{"compound": "monoclinic C4H10Cl2N6O4Zn", "space_group": "P21/c", "system": "at 8 GPa", "observed": "C4H10Cl2N6O4Zn (P21/c) at ambient pressure: volume 10.23 Å³/atom (diffraction)", "method": "r2SCAN", "V/N [Å^3/atom]": 8}
{"compound": "tetragonal Mn-Fe-Pd-Ni compound Mn2Fe3Pd2Ni3", "space_group": "P4/mmm", "method": "PBEsol", "V/N [Å^3/atom]": 12}